{"compound": "molybdenum disulfide", "space_group": "P-6m2", "method": "r2SCAN+rVV10 shifted to the HSE06 gap", "n(E ⊥ c) at 589 nm": 4.64, "refractive index at 589 nm for light polarized along c": 2.85, "measured": "MoS2 (layered, uniaxial, P63/mmc): refractive index 4.07 (at 1550 nm, in the basal plane, spectroscopic ellipsometry); MoS2 (molybdenite, P63/mmc): refractive index 4.7 (at 589.3 nm)"}
{"compound": "CaAgF6", "space_group": "P-1", "method": "r2SCAN shifted to the HSE06 gap", "refractive index for 589 nm light polarised at an angle of 33° to the b-axis": 1.93, "refractive index at 589 nm at 42° to the c axis": 1.97, "refractive index at 589 nm at 56° to the c axis": 4.43}